First-principles data

DFT-LDA run on Ta4GeC3 (P-43m, cubic), under uniaxial strain of +1.5% in the [001] direction finished: mass per unit volume = 11.05 g/cm³, average nearest-neighbor distance ⟨d_NN⟩ = 2.130 Å, minimum distance from Ge to its nearest neighbors = 2.510 Å, maximum first-shell bond length around germanium = 2.510 Å, ⟨ε_⊥⟩ = -0.549 %
DFT (PBEsol) run on Pb8S3Se5 (P2/m, monoclinic) finished: mass per unit volume = 8.170 g/cm³, average nearest-neighbor distance ⟨d_NN⟩ = 2.999 Å, lattice parameter along the a axis = 7.374 Å, length of lattice vector b = 4.258 Å, length of lattice vector c = 14.12 Å, interaxial angle β in the conventional cell = 100.0 °
PBE+D3(BJ) run on WMoS4 (P-6m2), +2% biaxial strain in the (0001) plane finished: strain energy = 11.96 meV/atom, mean in-plane stress (negative in compression) = 5.506 GPa
PET-OMAD-S (machine-learned potential) run on galena (PbS) finished: volume = 26 Å³/atom; vs observed: volume 25.98 Å³/atom (200 K, diffraction)
optB88-vdW run on AlNbO4 (P-4m2, tetragonal), under 8 GPa pressure (remark: doubtful) finished: orientationally averaged effective hole mass (harmonic average) = 1.087 m_0
PET-MAD-S 1.6 (machine-learned potential) run on tetragonal perovskite PbTiO3, +0.5% (001) biaxial strain (remark: doubtful: it relaxed to a cell whose proportions differ from the given one's by over 8%) finished: strain energy = 0.289 meV/atom, mean in-plane stress (negative in compression) = 0.718 GPa
DFT (PBEsol) run on Nb2RuCu (P4/mmm), -3% uniaxial strain along [001] finished: volume = 15 Å³/atom
SevenNet-0+D3(BJ) (machine-learned potential) run on SnSi2O6 (C2, monoclinic), (001)-plane biaxial strain: -2.4%, cell clamped out of plane finished: strain energy = 3.856 meV/atom, mean in-plane stress (negative in compression) = -1.938 GPa
r2SCAN+D3(BJ) run on Al2TeSe (P3m1, trigonal) finished: volume = 28 Å³/atom
SevenNet-0 (machine-learned potential) run on Zr2V2WMo (C2/m, monoclinic) finished: volume = 18 Å³/atom
PET-MAD-S 1.6 (machine-learned potential) run on wurtzite GaN (P63mc), +3% biaxial strain in the (11-20) plane, other dimensions held finished: strain energy = 27.57 meV/atom, mean in-plane stress (negative in compression) = 12.17 GPa
r2SCAN meta-GGA run on B-Nb2O5 (C2/c, monoclinic), under uniaxial strain of -0.8% in the [010] direction finished: theoretical energy band gap = 3.0 eV; vs observed: Nb2O5 (phase not stated): band gap 3.4 eV (n-type)